Crystal, Symmetry, System, Theory, Remark, Top optical phonon [cm-1], observed
Ti2TaMoSi4, "Pmm2, orthorhombic", -, PET-OMat-S (machine-learned potential), without LO-TO splitting, 411, -
CdSbO2F, "P21/m, monoclinic", -, rVV10, without LO-TO splitting, 616, -
Mo2ZnC, "P-6m2, hexagonal", -, PET-OMAD-S (machine-learned potential), without LO-TO splitting, 678, -
CaZnSi, "P4/nmm, tetragonal", -, GGA-PBEsol, without LO-TO splitting, 267, -
NiZn2Si, I4/mmm, -, GGA-PBEsol, without LO-TO splitting, 290, -
AlGaTe3, "Cc, monoclinic", "under biaxial strain of +2% in the (100) plane, other dimensions fixed", HSE12s, without LO-TO splitting, 340, -
Ba2GeSiN4, "I-4, tetragonal", -, r²SCAN+D3(BJ), without LO-TO splitting, 895, -
Sr2ZnO2Br2, "C2/m, monoclinic", -, r²SCAN+D3(BJ)-ATM, without LO-TO splitting, 699, -
ZnAsS3, "C2/m, monoclinic", +0.5% (001) biaxial strain, r²SCAN+D3(BJ), without LO-TO splitting, 423, -
CuScGeS4, "I-4, tetragonal", -, r²SCAN, without LO-TO splitting, 376, -
Ag3Pt4Zn, I4/mmm, -, r²SCAN, without LO-TO splitting, 201, -
cubic SrTiO3, -, "+2.25% shear, axes [110] and [001]", GGA-PBEsol, without LO-TO splitting, 543, "unstrained SrTiO3 (cubic perovskite, Pm-3m): highest zone-centre phonon = 546 cm⁻¹ (earlier experimental reports)"
TaFePtPd, "I-4m2, tetragonal", +1% (001) biaxial strain, EAM (force field), doubtful: it relaxed to a cell whose proportions differ from the given one's by over 8%; without LO-TO splitting, 212, -
MgTiCu4, "Cmmm, orthorhombic", -, r²SCAN, without LO-TO splitting, 317, -
ScNi4Pb, Cmmm, -, MACE-MPA-0 (machine-learned potential), without LO-TO splitting, 287, -
HfMo5Ga2, "P-4m2, tetragonal", -, GGA-PBEsol, without LO-TO splitting, 287, -
CdHg4Se3Te2, "Imm2, orthorhombic", -, PET-OMat-S (machine-learned potential), without LO-TO splitting, 156, -
Cd3HgS2Te2, P3m1, +1% uniaxial strain along [0001], r²SCAN, without LO-TO splitting, 272, -
10H-SiC, "P3m1, trigonal", pressure: 4 GPa, r²SCAN, without LO-TO splitting, 983, "SiC (3-layer polytype, F-43m) at ambient pressure: highest zone-centre phonon = 795 cm⁻¹ (Raman)"
ZB GaAs, -, "+2.25% shear, axes [001] and [110]", PET-OMAD-S (machine-learned potential), without LO-TO splitting, 259, unstrained GaAs (F-43m): highest zone-centre phonon = 269 cm⁻¹ (far-infrared ellipsometry)
Ba2HfS2Se2, "I4/mmm, tetragonal", -1.2% (001) biaxial strain, SG4, without LO-TO splitting, 391, -
CuNb2Sb3, "P-4m2, tetragonal", -, GGA-PBEsol, without LO-TO splitting, 228, -
SiGe5, "Imm2, orthorhombic", -, GGA-PBEsol, without LO-TO splitting, 385, -
K2AgAuTe2, "P-6m2, hexagonal", -, HSE, without LO-TO splitting, 146, -